Calculated properties

Calculations on YPt₅Al₂ (space group I4/mmm, #139) with r²SCAN yield an energy of formation of -1.14 eV/atom.
With r²SCAN, we obtain for an interstitial hydrogen atom (Hᵢ) in Tm₅Pd₂Bi (space group I4/mcm, #140) (remark: 4f moments left out) a binding energy of one added H atom of 1.10 eV, a volume that one added H atom takes up of 2.4 Å³ and a change of the cell's net moment with one H atom added of 0.00 μB.
Calculations on TiN: the TiN(001) surface with 1 Cl, 1 O and 1 H added, and 1 Ti removed, structure b90c6d with r²SCAN yield an energy from the start of 0.65 eV.
Calculations on orthorhombic ZrRuP with r²SCAN yield an energy of formation of -1.22 eV/atom.
Calculations on the (10-14) surface of KLaTe2 (space group R-3m) with HSE06, with the vacuum from r2SCAN+rVV10 yield an ionisation energy by HSE06 of 5.10 eV and an electron affinity by HSE06 of 2.90 eV.
Calculations on benitoite-type BaSi₄O₉ with r²SCAN yield a volume of 12.3 Å³/atom.
With PBE, we obtain for a slab of rhodium on iridium (111) subjected to −2 percent strain a d-band centre of -2.09 eV, a lowest exchange energy with the second layer of -0.05 eV, a height of OH above the scaling line of -0.03 eV and an overpotential of oxygen reduction of 1.32 V.
Calculations on Nd4Ti3O12 (space group R-3) with HSE (remark: 4f levels left out) yield a calculated least direct gap of 4.57 eV.
With r2SCAN, we obtain for GaSe (dopant: Cd, doping density: 10^17.5/cm³, growth: 900 °C at anion share 1) a log10 of the holes per cm³ of 17.11, a log10 of the compensating charge per cm³ of 14.1 and a supersaturation of -0.174 eV.
Calculations on SrB2S4 (space group R-3) with PBEsol ΔSCF yield a Stokes shift of Ce³⁺ of 0.32 eV.
Calculations on pyrochlore Cd₂Sb₂O₇ with DD-r2SCANH with spin-orbit coupling yield a calculated band gap of 3.30 eV.
Calculations on Si: the Si(001) surface with 2 Br and 1 H added, and 2 Si removed, structure 944186 with r²SCAN yield an energy from the start of -3.29 eV.
With LDA, we obtain for Ag/ZnSe(3 ML)/GaAs(110) an electron barrier of 1.26 eV and a work of separation of 1.21 J/m².
Calculations on Pb dissolved in Ag at 750°C under −0.8 GPa with PBEsol energies in the five-frequency model (remark: positive pressure is hydrostatic tension) yield an activation energy of the solute's diffusion of 1.64 eV.
With learned potential, on a structure that it relaxed and DFT didn't, we obtain for delta-Ni₃Sb(010) surface an adsorption energy of C by a learned potential, which relaxed the structure of 2.35 eV, an adsorption energy of O by a learned potential, which relaxed the structure of 0.43 eV and an adsorption energy of C less that of O by a learned potential, which relaxed the structure of 1.91 eV.
Calculations on Ti(SO₃)(SO₄) (space group P3, #143) with r²SCAN yield an energy of formation of -1.87 eV/atom.
Calculations on Na₂ZrF₆ (space group Pmn2₁, #31) with GGA-PBEsol yield a volume of 13.2 Å³/atom. Experiment gives Na2ZrF6 (P21/c) a volume of 13.34 Å³/atom (diffraction).
Calculations on Rh₂B(001) surface (space group I4/mcm, #140) with GGA-PBE (remark: perhaps lowered by a distortion) yield a surface energy of 1.76 J/m2.
Calculations on GaAs, doped with 10^19.1 cm⁻³ Cd, grown at 475 °C with anion share 0.7 with r2SCAN yield a log10 of the holes per cm³ of 19.10, an acceptor level of 0.0278 eV and a supersaturation of 0.0341 eV.
Calculations on K₃Au₃As₂ (space group P-3m1, #164) with r2SCAN+rVV10 yield a density of 5.15 g/cm³, an energy above competing phases of 95 meV/atom and a cohesive energy of 2.99 eV/atom.
Calculations on Tl₂CdCl₄ (space group C2/c, #15) with DD-r2SCANH with spin-orbit coupling yield a calculated band gap of 4.97 eV.
With r²SCAN, we obtain for ZnBe₂O₃(110) surface (space group Cmc2₁, #36) a surface energy of 1.40 J/m2.
With r²SCAN, we obtain for RbOH (space group Cmc21) a volume of 15.7 Å³/atom.
Calculations on PrHoAl₄ (space group Immm, #71) with r²SCAN yield a volume of 21.9 Å³/atom.
Calculations on Mg2Hf5Sn3B6 (space group R3m) with r²SCAN yield a net moment of 0.00 μB/atom.
With r²SCAN, we obtain for PrPt₂B (space group P6₂22, #180) a density of 12.95 g/cm³, an energy above competing phases of -57 meV/atom and a states at Fermi level of 0.26 per eV per atom.
With RPBE, we obtain for DyPt₂Si₂(103) surface (space group I4/mmm, #139) an adsorption energy of CH3 by RPBE of 0.42 eV, an adsorption energy of C by RPBE of 2.53 eV and an adsorption energy of C less that of CH3 by RPBE of 2.11 eV.
With vdW-DF-cx, we obtain for LaGeI (space group R-3m, #166) a volume of 31.9 Å³/atom.
Calculations on GaAsO₄ (space group I-4, #82) with r2SCAN+rVV10 yield a net moment of 0.00 μB/atom.
Calculations on ThNi2B2C (space group I4/mmm) with r²SCAN yield a volume of 11.4 Å³/atom.
Calculations on the (10-10) surface of W2MoReC4 (space group P3m1) with RPBE (remark: on the W2MoRe side of (10−10), nearest to W) yield a barrier to splitting gaseous N2 in RPBE of 0.26 eV, a barrier to splitting adsorbed N2 in RPBE of 1.06 eV, a transition-state energy for splitting N2 in RPBE of 0.26 eV and an energy of N2's fragments side by side in RPBE of -1.07 eV.
With r²SCAN, we obtain for a (221) slab of Sr-hardystonite (Sr₂ZnSi₂O₇) a surface energy of 1.19 J/m2.